According to r2SCAN meta-GGA, ZrTi3Zn (Cmcm) has a volume per atom of 17.9 Å³/atom.

At the r2SCAN meta-GGA level, ZnIrLaCa (No. 38) shows a volume per atom of 24.6 Å³/atom.

At the r2SCAN meta-GGA level, Au2Ca2Ba (No. 139) shows a volume per atom of 31.2 Å³/atom.

At the r2SCAN+rVV10 level, C6H7BrClN (No. 29) shows a volume per atom of 11.4 Å³/atom. In experiments on it, the volume is 11.58 Å³/atom (200 K, diffraction).

At the r2SCAN meta-GGA level, Ag2PtY8 (No. 12) shows a volume per atom of 27.5 Å³/atom.

According to r2SCAN meta-GGA, In2RhLa8 (No. 12) has a volume per atom of 31.7 Å³/atom.

According to r2SCAN+U, AlGaCoO4 (No. 76) has a volume per atom of 9.8 Å³/atom.

According to r2SCAN+rVV10, GaK2Sb2 (No. 62) has a volume per atom of 35.1 Å³/atom.

At the r2SCAN meta-GGA level, GaRhRuV (No. 99) shows a volume per atom of 13.5 Å³/atom.

At the r2SCAN+U level, Na3GaCr3O8 (R-3m) shows a volume per atom of 10.7 Å³/atom.

At the r2SCAN meta-GGA level, Pd12VY3 (No. 123) shows a volume per atom of 16.5 Å³/atom.

According to r2SCAN meta-GGA, Ru3Mn3V2 (No. 160) has a volume per atom of 13.5 Å³/atom.

According to r2SCAN+U+rVV10, YCrCl6 (C2) has a volume per atom of 25.8 Å³/atom.

According to r2SCAN meta-GGA, Ag5Br2F3 (C2/m) has a volume per atom of 18.3 Å³/atom.

At the r2SCAN meta-GGA level, RbK2GdAs2O8 (No. 164) shows a volume per atom of 16.6 Å³/atom.

At the r2SCAN meta-GGA level, MoWZrO8 (No. 146) shows a volume per atom of 15.0 Å³/atom.

At the r2SCAN+rVV10 level, Fr2N2Br (No. 12) shows a volume per atom of 30.7 Å³/atom.

At the r2SCAN meta-GGA level, CuRh4Hf5 (No. 123) shows a volume per atom of 17.1 Å³/atom.

At the r2SCAN meta-GGA level, Ru6WSc5 (No. 65) shows a volume per atom of 16.0 Å³/atom.

According to r2SCAN meta-GGA, Sc8PdAu2 (C2/m) has a volume per atom of 21.5 Å³/atom.

At the r2SCAN+U level, W2Mn2LaSr3O12 (No. 4) shows a volume per atom of 13.1 Å³/atom.

According to r2SCAN meta-GGA, NdPrLa2O4Se3 (No. 38) has a volume per atom of 20.8 Å³/atom.

According to r2SCAN meta-GGA, Au3Pd3Y (No. 148) has a volume per atom of 17.6 Å³/atom.

At the r2SCAN+U level, CoCuAc2O6 (No. 12) shows a volume per atom of 12.2 Å³/atom.

At the r2SCAN+U level, Co2TeO6 (P42/mnm) shows a volume per atom of 9.6 Å³/atom.

At the r2SCAN+rVV10 level, Li2TeI6 (No. 148) shows a volume per atom of 34.8 Å³/atom.

According to r2SCAN meta-GGA, ZnRhCo2Sc4 (No. 166) has a volume per atom of 16.6 Å³/atom.

According to r2SCAN+rVV10, C26H36Br2N4O6 (No. 2) has a volume per atom of 9.0 Å³/atom.

At the r2SCAN+rVV10 level, PuLa2Rb3Te6 (No. 12) shows a volume per atom of 39.8 Å³/atom.

According to r2SCAN+rVV10, C12H18ClNO2 (No. 4) has a volume per atom of 9.2 Å³/atom.

At the r2SCAN+rVV10 level, TeSe2 (No. 14) shows a volume per atom of 30.0 Å³/atom.

At the r2SCAN+rVV10 level, VCe2Cs2Se6 (No. 12) shows a volume per atom of 33.0 Å³/atom.